Computed values

With r²SCAN, we obtain for orthorhombic Mn2Ni3Ir3 in Pmmm a cell volume per atom of 12.6 Å3/atom.
With r²SCAN, we obtain for hexagonal TbNiAl in P-62m a cell volume per atom of 18.0 Å3/atom. Experiment gives it a volume of 18.21 Å³/atom (diffraction).
Calculations on MgCoSn2V3(PO4)6 in P1 with r2SCAN+U yield a cell volume per atom of 12.7 Å3/atom.
With r2SCAN+rVV10, we obtain for tetragonal Rb4SiS4 in P42/nmc a cell volume per atom of 31.0 Å3/atom.
Calculations on Li2Y2PaSe6 in C2/m with r2SCAN+rVV10 yield a cell volume per atom of 25.3 Å3/atom.
With r²SCAN, we obtain for orthorhombic Pm2NpN4 in Pbam a cell volume per atom of 15.0 Å3/atom.
Calculations on tetragonal Sc2GaAlC in P4/mmm with r²SCAN yield a cell volume per atom of 16.0 Å3/atom.
Calculations on Ti4NbAl3 in P4/mmm with r²SCAN yield a cell volume per atom of 16.4 Å3/atom.